First-principles data

compound & space group & theory & remark & volume per atom [Å³/atom] & experiment \\
\hline
cubic ordered ZnTe$_{0.25}$S$_{0.75}$ & P$\bar{4}$3m, #215 & r2SCAN+rVV10 & - & 21 & - \\
Sc4GaN5 & Immm & MACE-MPA-0+D3(BJ) (machine-learned potential) & - & 11 & - \\
trigonal Ni$_{3}$Cu$_{2}$Al & P$\bar{3}$m1, #164 & r2SCAN+rVV10 & - & 11 & - \\
W2AlGe3 & Amm2 & r2SCAN+SOC & - & 15 & - \\
trigonal Fr$_{3}$HBr$_{2}$ & P$\bar{3}$m1, #164 & DFT-PBEsol & - & 44 & - \\
trigonal Fe$_{5}$Co & P$\bar{3}$m1, #164 & DFT-PBEsol & - & 11 & - \\
cubic tribarium silicate (Ba$_{3}$SiO$_{5}$) & P$\bar{4}$3m, #215 & DFT-r2SCAN & - & 18 & Ba3SiO5 (I4/mcm): volume 16.62 Å³/atom (diffraction) \\
triclinic ordered BaSn$_{0.25}$Ge$_{0.75}$O$_{3}$ & P1, #1 & DFT-HSE06 & - & 17 & - \\
tetragonal TaAu$_{2}$Cu & P4/mmm, #123 & DFT-PBEsol & - & 16 & - \\
monoclinic Ta$_{4}$TiV$_{3}$Fe$_{4}$ & P2/m, #10 & DFT-r2SCAN & - & 14 & - \\
orthorhombic FeMn$_{5}$Pt$_{4}$ & Amm2, #38 & DFT-r2SCAN & doubtful & 15 & - \\
orthorhombic MnIrCoPb & Imm2, #44 & DFT-HSE06 & - & 16 & - \\
hexagonal Ta$_{3}$W$_{3}$SiGe$_{2}$ & P$\bar{6}$, #174 & PET-OMat-S (machine-learned potential) & - & 16 & - \\
triclinic Y$_{6}$C$_{3}$Br$_{4}$Cl$_{2}$ & P$\bar{1}$, #2 & PET-MAD-S 1.6+D3(BJ) (machine-learned potential) & - & 23 & - \\
tetragonal TbCuSb$_{2}$ & P4/nmm, #129 & DFT-PBEsol & - & 22 & volume 22.33 Å³/atom (diffraction) \\
monoclinic Rh$_{3}$Al$_{4}$ & C2/m, #12 & PET-MAD-S 1.6 (machine-learned potential) & - & 15 & - \\
orthorhombic Ti$_{3}$VO$_{8}$ & C222, #21 & DFT-r2SCAN & - & 11 & - \\
hexagonal HfNiGa & P$\bar{6}$2m, #189 & DFT-r2SCAN & - & 15 & - \\
monoclinic nickel metavanadate (NiV$_{2}$O$_{6}$) & C2/c, #15 & DFT-PBEsol & - & 13 & NiV2O6 (P-1): volume 10.88 Å³/atom (diffraction) \\
monoclinic ordered Hf$_{0.5}$Zr$_{0.5}$TaNb & Cm, #8 & DFT-r2SCAN & - & 19 & - \\
orthorhombic MgHg$_{2}$S$_{3}$ & Cmc2$_{1}$, #36 & DFT-r2SCAN & - & 25 & - \\
TaNbCo6 & P4/mmm & MACE-MPA-0 (machine-learned potential) & - & 12 & - \\
tetragonal Sr$_{2}$AgAuBi$_{2}$ & P$\bar{4}$m2, #115 & BLYP & - & 33 & - \\
rhombohedral hafnium(IV) nitride (Hf$_{3}$N$_{4}$) & R$\bar{3}$m, #166 & DFT-HSE06 & - & 12 & Hf3N4 (I-43d): volume 10.75 Å³/atom (diffraction) \\
monoclinic PbSbO$_{2}$I & P2$_{1}$/m, #11 & MACE-MPA-0 (machine-learned potential) & - & 25 & - \\
monoclinic NbCrMo$_{4}$ & P2/m, #10 & DFT-HSE06 & - & 15 & - \\
orthorhombic Hf$_{3}$V$_{2}$W$_{4}$ & Immm, #71 & PET-MAD-S 1.6 (machine-learned potential) & - & 17 & - \\
monoclinic Ag$_{2}$In$_{2}$SO$_{3}$ & Pm, #6 & DFT-r2SCAN & - & 16 & - \\
cubic BaPbHfZrO$_{6}$ & F$\bar{4}$3m, #216 & DFT-HSE06 & - & 14 & - \\
AgSnZnMnSe4 & C2 & SevenNet-0 (machine-learned potential) & - & 27 & - \\
hexagonal MgYbGa$_{4}$ & P$\bar{6}$m2, #187 & DFT-PBEsol & - & 19 & - \\
cubic YLuF$_{6}$ & Fm$\bar{3}$m, #225 & PET-MAD-S 1.6 (machine-learned potential) & - & 20 & - \\